Zr5C4 in R-3m, dilute B solute | r2SCAN meta-GGA | B solution energy E_sol -1.26 eV | enthalpy of dissolution per B atom at saturation 0.23 eV | change in supercell volume due to one B atom 3.0 Å³
Li8YMg48Sc7O64 in I4/mmm | r2SCAN meta-GGA | theoretical band gap 4.84 eV
tetragonal LaBiOS2 | HSE06 hybrid DFT | theoretical minimum direct band gap 1.24 eV; vs experiment: optical gap 1.0 eV (from a Tauc plot that assumes a direct transition, at an unstated temperature, by diffuse reflectance, on a powder)
GdScO3 (gadolinium scandate) in Pnma | r2SCAN (on a learned potential's structures, which DFT didn't relax again where its forces were small, with any size correction from that potential's own relaxations) (remark: here with no correction for the supercell's size) | E_m(V_O) along the lowest-barrier path 0.59 eV
La2SbBr2 in R-3m | r2SCAN+rVV10 | average volume per atom 34.8 Å^3/atom
Sc4SiS2 in Cmcm | r2SCAN meta-GGA | average volume per atom 19.3 Å^3/atom
N3S3F3 (trithiazyl trifluoride) in R-3 | HSE06+D3 | theoretical minimum direct band gap 5.65 eV | density ρ 2.33 g/cm^3 | formation energy ΔE_cp relative to the most competing phases 413 meV/atom; vs experiment: N3S3F3 (P-421c): density 2.326 g/cm³
Zr2Be2Pb in P4/mbm, (001) surface | r2SCAN meta-GGA | surface energy σ 1.93 J/m²